First-principles data

trigonal Sc14Hf3Zn31 (P3m1)
functional: r2SCAN
bulk modulus: 89 GPa

tetragonal NaY2Au4 (I4/mmm), (001) facet
functional: r2SCAN
work function: 2.03 eV

trigonal Lu2SeS2 (P3_121)
functional: r²SCAN+rVV10
volume: 24.5 Å³/atom

CsSc8Te10 (P-3)
functional: r2SCAN
density: 5.32 g/cm³
energy above competing phases: 7 meV/atom
cohesive energy: 4.34 eV/atom
states at Fermi level: 0.40 per eV per atom

AcPt4In (F-43m)
functional: r2SCAN
shear modulus: 36 GPa
Young's modulus: 100 GPa

monoclinic LiAgCuMg4In2AlS10 (C2)
functional: r2SCAN
density: 3.21 g/cm³
energy above competing phases: 21 meV/atom
cohesive energy: 3.84 eV/atom

rhombohedral Mg2Be17 (R-3m)
functional: r2SCAN
density: 1.89 g/cm³
energy above competing phases: 57 meV/atom
cohesive energy: 3.52 eV/atom
states at Fermi level: 0.23 per eV per atom

monoclinic Sr7Pb2Ta2N6 (C2)
functional: r2SCAN
volume: 23.7 Å³/atom

trigonal Li6Hf2TiN6 (P-31m)
functional: r2SCAN
shear modulus: 128 GPa
Young's modulus: 296 GPa

monoclinic ScTa40Sb8Se8 (C2)
functional: r2SCAN
mean surface energy of the equilibrium shape: 0.56 J/m²
share of the equilibrium shape on its main form of face: 76 %
flatness of the equilibrium shape: 6.05
elongation of the equilibrium shape: 1.01
sphericity of the equilibrium shape: 0.55
formation energy of a 5 nm particle: -0.136 eV per atom

monoclinic BiAlWO6 (P2_1/c)
functional: r2SCAN
electronic permittivity by r2SCAN: 5.04

rhombohedral HgW2Se2S2 (R-3m)
functional: HSE06
calculated least direct gap: 0.92 eV
calculated band gap with spin-orbit coupling: 0.68 eV

orthorhombic ZnTiO3 (Imma), (100) facet
functional: r²SCAN+U
adsorption energy of H2O on a metal or metalloid ion: -1.07 eV
adsorption energy of NH3 on a metal or metalloid ion: -1.39 eV
adsorption energy of H2O on a metal or metalloid ion less that of NH3: 0.32 eV

cubic PdAg3 (Pm-3m)
functional: r2SCAN
density: 10.76 g/cm³
energy above competing phases: -1 meV/atom
cohesive energy: 3.25 eV/atom
states at Fermi level: 0.29 per eV per atom

hexagonal LuB3C3 (P-62m)
functional: DD-r²SCANH with spin-orbit coupling
calculated band gap: 0.90 eV

tetragonal SrCa2Pb4S7 (I4/mmm)
functional: HSE06 with spin-orbit coupling where it matters, averaged at 300 K, over all directions
mean hole mass in HSE06: 0.28 mₑ

KBa7Ni9Ru3Zn4GeAs15 (Pmm2)
functional: r2SCAN
bulk modulus: 62 GPa

cubic ReTeS (F-43m)
functional: r²SCAN+rVV10
density: 8.98 g/cm³
energy above competing phases: -30 meV/atom
cohesive energy: 4.97 eV/atom

ZrTiAl6 (P4/mmm)
functional: r2SCAN
shear modulus: 94 GPa
Young's modulus: 221 GPa

tetragonal ordered CsI0.1Cl0.9 (P4/mmm)
functional: r²SCAN+rVV10
volume: 35.3 Å³/atom

monoclinic La47Ni15CuC (Cm)
functional: r2SCAN
remark: the magnetic order is undecided
net magnetic moment: 0.01 μB/atom

rhombohedral LiDyS2 (R-3m)
functional: HSE06
formation energy: -2.04 eV/atom

tetragonal ordered Mg0.5Hg0.25Cd0.25S (I-42m), (102) facet
functional: r2SCAN
remark: on (102), next to Cd and S
barrier to splitting adsorbed H2 in r2SCAN: 1.20 eV
barrier to splitting gaseous H2 in r2SCAN: 1.06 eV
energy of H2's fragments side by side in r2SCAN: 0.73 eV
transition-state energy for splitting H2 in r2SCAN: 1.06 eV

orthorhombic Ni3Pt6InSn2Sb6 (Cmcm)
functional: r2SCAN
net magnetic moment: 0.00 μB/atom

cubic SrVO3 (Pm-3m)
functional: r²SCAN+rVV10
shear modulus: 118 GPa
Young's modulus: 296 GPa
lab value: shear modulus = 90 GPa, Young's modulus = 224 GPa

trigonal Ba3In3Ge2TaO14 (P321)
functional: HSE06
calculated band gap: 4.48 eV

hexagonal SrCaCdF6 (P-6)
functional: r2SCAN
formation energy: -3.62 eV/atom

hexagonal ZnMoN2 (P6_3/mmc)
functional: HSE06
calculated band gap: 0.98 eV

cubic Sc6Ga2N (Fm-3m)
functional: r2SCAN
shear modulus: 48 GPa
Young's modulus: 120 GPa

Na2TaNbO6 (R3)
functional: r2SCAN
volume: 12.8 Å³/atom

monazite-type BiPO4 (P21/c)
functional: r2SCAN
net magnetic moment: 0.00 μB/atom

tetragonal Sc3GeS2 (I4/mmm)
functional: r2SCAN
density: 3.98 g/cm³
energy above competing phases: 29 meV/atom
cohesive energy: 5.38 eV/atom
states at Fermi level: 0.34 per eV per atom